DFT results

compound & space group & case & functional & result & experiment \\
\hline
GaAl₂NP₂ & Imm2, No. 44 & under 6 GPa pressure & DFT (LDA) & calculated E_g^dir 0.483 eV & - \\
wurtzite ZnTe & P6₃mc, No. 186 & (101̄0)-plane biaxial strain: +1.2% & rev-vdW-DF2 & calculated E_g^dir 0.821 eV & ZnTe (P63mc): band gap = 2.3 eV (nanostructure, micro-photoluminescence of single nanowires at room temperature) \\
indium aluminum phosphide (In₆AlP₇) & R3m, No. 160 & - & DFT (LDA) & calculated E_g^dir 0.553 eV & - \\
Pb₅S₂Se₂Te & R3m, No. 160 & under uniaxial strain of +1% in the [0001] direction & DFT-HSE06 & calculated E_g^dir 0.883 eV; E_strain 0.457 meV atom⁻¹; σ (uniaxial, tension positive) 0.510 GPa & - \\
Ga3Al2N4P & Cm & - & HISS & calculated E_g^dir 2.134 eV; hole conductivity effective mass (directional harmonic mean) 0.373 m₀ & - \\
scandium aluminum nitride (Sc₂AlN₃) & C2/c, No. 15 & - & evGW0@r2SCAN & calculated E_g^dir 2.867 eV & - \\
wurtzite CdSe & P6₃mc, No. 186 & (112̄0)-plane biaxial strain: -0.8% & B3PW91 & calculated E_g^dir 1.663 eV & unstrained CdSe (hexagonal, P63mc): band gap = 1.7 eV \\
indium gallium aluminum oxide (In₂GaAlO₆) & P6̄m2, No. 187 & (0001)-plane biaxial strain: +1.6% & PBE0 & calculated E_g^dir 4.402 eV & - \\
Ag₂CdSiO₄ & I4̄2m, No. 121 & at the lattice parameters of Ag₂ZnSiO₄ & DFT-PBEsol & calculated E_g^dir 0.466 eV & - \\
francium rubidium bromide (FrRb₃Br₄) & Cmmm, No. 65 & - & DFT-HSE06 & calculated E_g^dir 5.191 eV & - \\
ordered MgS₀.₅Te₀.₅ & P3m1, No. 156 & - & rev-vdW-DF2 & calculated E_g^dir 1.428 eV & - \\
ordered Mg₀.₇₅Zn₀.₂₅O & Cmmm, No. 65 & (001)-plane biaxial strain: -1% & B3LYP & calculated E_g^dir 5.883 eV & - \\
hafnium lead oxide (HfPbO₄) & I4̄m2, No. 119 & - & M11 & calculated E_g^dir 8.236 eV & - \\
barium magnesium oxide (BaMg₂O₃) & Immm, No. 71 & - & GW (G₀W₀@PBEsol) & calculated E_g^dir 5.224 eV & - \\
RbCdSbBr₃Cl₃ & P1, No. 1 & under uniaxial strain of -1.6% in the [100] direction & SCAN & calculated E_g^dir 3.394 eV & - \\
ScAl2N3 & I-4m2 & at 5 GPa & DFT-HSE06 & calculated E_g^dir 3.639 eV & - \\
indium tantalum oxide (InTaO₄) & C2/m, No. 12 & under uniaxial strain of +1.5% in the [010] direction & RS-DDH & calculated E_g^dir 6.495 eV & - \\
Sb2O3 & P21/c & -1.2% biaxial strain in the (010) plane & DFT (LDA) & calculated E_g^dir 2.213 eV & unstrained Sb2O3 (Pccn): band gap = 3.32 eV (powder, UV-Vis diffuse reflectance) \\
thallium lanthanum fluoride (TlLaF₄) & P4/mmm, No. 123 & - & RS-DDH & calculated E_g^dir 6.714 eV & - \\
wurtzite SiGe & P63mc & at 1.5 GPa & GFN1-xTB (tight binding) & calculated E_g^dir 1.100 eV & - \\
ordered Mg₀.₇₅Cd₀.₂₅O & Pmmm, No. 47 & under uniaxial strain of +1.5% in the [100] direction & DD-RSH-CAM & calculated E_g^dir 5.964 eV & - \\
cubic perovskite SrSiO₃ & - & - & DFT-HSE06 & calculated E_g^dir 5.532 eV & - \\
NiAs-type BeS & - & - & HSE03 & calculated E_g^dir 4.258 eV & - \\
Cs₂HgBr₃Cl & Cm, No. 8 & - & RS-DDH & calculated E_g^dir 4.754 eV & - \\